r²SCAN+D3(BJ)-ATM run on Ti5Se4(101) slab (I4/m), film thickness 12.9 Å finished: specific surface energy = 1.66 J m-2
DFT-PBEsol run on ZnTi3N (R-3m) finished: DOS near EF (about ±0.4 eV) = 0.689 states/eV per atom
r²SCAN+D4 run on Cd2Cs2OSe2(010) slab (C2/m), film thickness 4.3 Å finished: electron affinity χ = 1.15 eV
r²SCAN+D3(BJ) run on VO3 (C2/m), Cl_O (site 4 of 6), 1 of 24 replaced (remark: doubtful: it includes the strain energy of another functional's geometry) finished: substitution energy E_sub = 2.98 eV
DFT-PBEsol run on PdSe2 (Pa-3), (001) surface, 12.5 Å film (remark: doubtful) finished: DOS near EF (about ±0.2 eV) = 0.533 states/eV per atom
DFT (r2SCAN) run on Fe2Pt3Ni (P4/mmm), (110) surface, 5.7 Å film finished: WF = 5.06 eV
DFT (r2SCAN) run on Zn9Mg2Ca (C2/m) finished: DOS near EF (about ±0.4 eV) = 0.263 states/eV per atom
hybrid DFT (HSE06) run on ZnTe (P6422), Ge substituting for Te, 1 in 12 finished: calculated largest Eg near the Fermi energy = 1.032 eV, calculated highest occupied to lowest unoccupied eigenvalue gap = 0.000 eV [measured: undoped ZnTe (zincblende, F-43m): band gap = 2.3 eV]
r²SCAN+rVV10 run on D03 Fe3Ge finished: DOS near EF (about ±0.4 eV) = 0.774 states/eV per atom, spin polarization P close to the Fermi level = -49.37 %, largest local magnetic moment (spin contribution) = 2.688 Bohr magnetons [measured: Fe3Ge (Pm-3m): ordered moment = 2.2 μB (for Fe, by magnetisation measurements)]
DFT-PBEsol run on Zn2MgO3(110) slab (C222_1), film thickness 8.6 Å finished: calculated lowest direct band-gap energy E_dir = 1.398 eV [measured: Zn2MgO3 (alloy, P63mc): band gap = 3.99 eV (film, optical transmission)]
HISS+SOC run on BiAlO3 (Pcca), (001) surface, 19.6 Å film finished: ionization energy = 6.75 eV
DFT (r2SCAN) run on Li3Cs3As2 (R-3m), Te_As, 1 of 8 replaced finished: calculated largest Eg near the Fermi energy = 1.500 eV, calculated highest occupied to lowest unoccupied eigenvalue gap = 0.000 eV
DFT (r2SCAN) run on SnCdAsSb(010) slab (Cc), film thickness 9.0 Å finished: mean NN distance = 2.659 Å, z_max − z_min of the slab's atomic positions = 7.556 Å, separation of the closest pair of atoms = 2.524 Å
N12 run on Pt2LuSi2 (P4/nmm), Hf_Lu, 1 of 8 replaced finished: DOS near EF (about ±0.4 eV) = 0.439 states/eV per atom
HSE03 run on C15 Ni2Gd, neutral V_Gd, 24-site supercell finished: net spin magnetization integrated over the cell = 51.92 Bohr magnetons, largest local magnetic moment (spin contribution) = 7.113 Bohr magnetons
DFT-PBEsol run on Zn5MgO6 (C2/m) finished: enthalpy of formation = -1.59 eV atom⁻¹
r²SCAN+D3(BJ)-ATM run on Cd2Mg2Se3Te(11-20) slab (R3m), film thickness 4.3 Å (remark: doubtful: it includes the strain energy of another functional's geometry) finished: specific surface energy = 0.41 J m-2
hybrid DFT (HSE06) run on ZrKF5(001) slab (Immm), film thickness 13.7 Å finished: calculated lowest direct band-gap energy E_dir = 8.134 eV
rVV10 run on SbSeCl, I_Cl in a sheet, 1 of 12 replaced (remark: doubtful: it includes the strain energy of another functional's geometry) finished: substitution energy E_sub = 0.48 eV
hybrid DFT (HSE06) run on In5P3As2 (R-3m) finished: calculated electronic band gap = 0.00 eV [measured: In5P3As2 (alloy, F-43m): band gap = 0.93 eV (film, 4 K, photoluminescence)]
r²SCAN+SOC run on La6SnP2Se3 (P-1), Te substituting for Se (site 1 of 2), 1 in 9 (remark: doubtful: it includes the strain energy of another functional's geometry) finished: substitution energy E_sub = 1.05 eV
MACE-MPA-0 (machine-learned potential) run on Pt4InP (P4/mmm), neutral In vacancy, 24-atom cell, from the pure elements finished: E_f = 3.17 eV
hybrid DFT (HSE06) run on MnCoS3(100) slab (P2_1/m), film thickness 11.3 Å finished: DOS near EF (about ±0.2 eV) = 0.132 states/eV per atom, spin polarization P close to the Fermi level = 100 %, largest local magnetic moment (spin contribution) = 3.538 Bohr magnetons
MACE-MPA-0 (machine-learned potential) run on Sn2MgAs2 (R-3m) finished: elastic tensor component C44 = 22.07 GPa, Voigt-Reuss-Hill Poisson ratio ν_VRH = 0.288, speed of sound (longitudinal, polycrystalline) = 3.472 km/s, S-wave velocity of the polycrystalline material = 1.893 km/s, elastic Debye temperature θD = 216.2 K
r²SCAN+D3(BJ)-ATM run on YAgSe2 (P-3m1), (10-10) surface, 13.9 Å film finished: ionization energy = 5.38 eV
N12 run on Hg2AgBSe4 (I-4), Sb_Hg (site 1 of 2), 1 of 8 replaced (remark: doubtful: it includes the strain energy of another functional's geometry) finished: substitution energy E_sub = 1.00 eV
DFT (r2SCAN) run on CdKCO3F (P-6c2), Ba_K, 1 of 6 replaced finished: calculated largest Eg near the Fermi energy = 3.430 eV, calculated highest occupied to lowest unoccupied eigenvalue gap = 0.000 eV [measured: undoped CdKCO3F (P-6m2): optical gap = 5.46 eV (powder, UV-vis diffuse reflectance)]
hybrid DFT (HSE06) run on LaY4Ag (P4/mmm), Pd substituting for Ag, 1 in 4 finished: substitution energy E_sub = -1.21 eV
hybrid DFT (HSE06) run on MgPb2S2Se (P-3m1) finished: calculated largest Eg near the Fermi energy = 0.804 eV, calculated highest occupied to lowest unoccupied eigenvalue gap = 0.804 eV
hybrid DFT (HSE06) run on Ni2PtFe3(110) slab (P4/mmm), film thickness 3.6 Å finished: DOS near EF (about ±0.2 eV) = 0.277 states/eV per atom, largest local magnetic moment (spin contribution) = 3.476 Bohr magnetons
DSH run on ScY3O6 (Cmc2_1), Hf_Sc, 1 of 4 replaced finished: calculated largest Eg near the Fermi energy = 5.294 eV, calculated highest occupied to lowest unoccupied eigenvalue gap = 1.266 eV, net spin magnetization integrated over the cell = 1 Bohr magnetons, largest local magnetic moment (spin contribution) = 0.156 Bohr magnetons
DFT (LDA) run on Mg4Ca3Sr (P4/mmm) finished: DOS near EF (about ±0.4 eV) = 0.875 states/eV per atom